Compound, Space group, Functional, V/N [Å³ per atom], measured
EuV2As2, "I4/mmm, No. 139", DFT-PBE, 18.9, -
LiBeN, I4/mcm, DFT-r2SCAN, 10.6, LiBeN (P21/c): volume = 8.58 Å³/atom (diffraction)
Mn2GeP, "Pmma, No. 51", DFT-r2SCAN, 15.4, -
CrFe, "P4/mmm, No. 123", DFT-PBE, 11.1, -
SrPt2In3, "P6/mmm, No. 191", DFT-r2SCAN, 22.6, -
Mg2PdP, "Fm-3m, No. 225", DFT-r2SCAN, 16.4, -
Ni2CuBe3, "P6/mmm, No. 191", DFT-r2SCAN, 9.8, -
NaRuWO6, "F-43m, No. 216", DFT-r2SCAN, 12.2, -
SrV2O6 (strontium metavanadate), "C2/m, No. 12", r²SCAN+rVV10, 14.9, SrV2O6 (Pnma): volume = 12.49 Å³/atom (diffraction)
Li3Co5O10, "C2/m, No. 12", DFT-r2SCAN, 8.9, -
Heusler Fe2VAl, -, DFT (LDA), 10.9, -
barite-type rubidium perchlorate, -, r²SCAN+rVV10, 15.9, volume = 16.82 Å³/atom (diffraction)
KCO2F (potassium fluoroformate), "P-42_1m, No. 113", DFT-r2SCAN, 14.1, -
CuHgSCl, "P2/m, No. 10", DFT-r2SCAN, 22.0, CuHgSCl (Pbam): volume = 22.36 Å³/atom (diffraction)
Gd2RhAl3, P63/mmc, DFT-PBE, 19.7, -
LiIrPtZn, I4/mmm, r²SCAN+rVV10, 13.4, -
CoAlSi, "I4/mmm, No. 139", DFT-r2SCAN, 13.2, -
Na2ZnP2O7 (sodium zinc pyrophosphate), "P4_2/mnm, No. 136", DFT-r2SCAN, 12.7, volume = 12.65 Å³/atom (diffraction)
Li3BS3, R3m, DFT-r2SCAN, 17.8, "Li3BS3 (Pnma): volume = 18.05 Å³/atom (293 K, diffraction)"
Cs4Sb2I3Cl9, "P4/nmm, No. 129", HSEsol, 35.6, -
Ni2GeSi, P21/m, DFT-r2SCAN, 12.6, -
LaPt, Pnma, DFT-PBE, 25.5, -
SrMnO3 (strontium manganite), "P6_3/mmc, No. 194", DFT-r2SCAN, 12.2, -
ZnTiN2, P3m1, DFT-r2SCAN, 10.6, -